Computed values

## calcium hydride [P42/mnm]
DFT (r2SCAN) results
volume: 15.7 Å³/atom
measured: CaH2 (Pnma): volume 12.25 Å³/atom (150 K, diffraction)

## ordered LiMg0.5Cd0.5Sb [P-4m2]
DFT (r2SCAN) results
volume: 24.6 Å³/atom

## LiMnAu2 [Fm-3m]
TM results
volume: 15.1 Å³/atom

## ordered Si0.5Ge0.25Sn0.25 [Pmm2], (001) in-plane biaxial strain of +3%
DFT-LDA results
volume: 24.4 Å³/atom

## CaRhSe3 [Cmcm], +1% biaxial strain in the (001) plane
DFT (r2SCAN) results
volume: 21.2 Å³/atom

## Sn6Se5Te [C2/m], at 2 GPa
DFT (r2SCAN) results
volume: 27.1 Å³/atom

## Cu2HgSiO4 [Pmn21], -1.5% uniaxial strain along [010]
MACE-MPA-0 (machine-learned potential) results
volume: 12.6 Å³/atom

## Nb2Co2Al [Immm]
vdW-DF3-opt1 results
volume: 14.1 Å³/atom

## Pt5Cu [P-62m]
optB88-vdW results
volume: 15.3 Å³/atom

## Mg2Pb3GeSn2S8 [C2/m]
DFT (PBEsol) results
volume: 22.5 Å³/atom

## Nb8Ni3Ru [C2/m]
hybrid DFT (HSE06) results
volume: 15.6 Å³/atom

## Ba2Cu2STeF2 [P4mm]
hybrid DFT (HSE06) results
volume: 21.2 Å³/atom

## inverse Heusler Fe2CoGe, (110) in-plane biaxial strain of +2%
DFT (r2SCAN) results
volume: 11.9 Å³/atom

## Al3AuO6 [P-1]
SevenNet-0 (machine-learned potential) results
volume: 10.5 Å³/atom

## InGa6As3Sb4 [R3m]
DFT (PBEsol) results
volume: 26.9 Å³/atom

## Ba2IrO4 [I4/mmm], (001) in-plane biaxial strain of +2%
hybrid DFT (HSE06) results
volume: 15.6 Å³/atom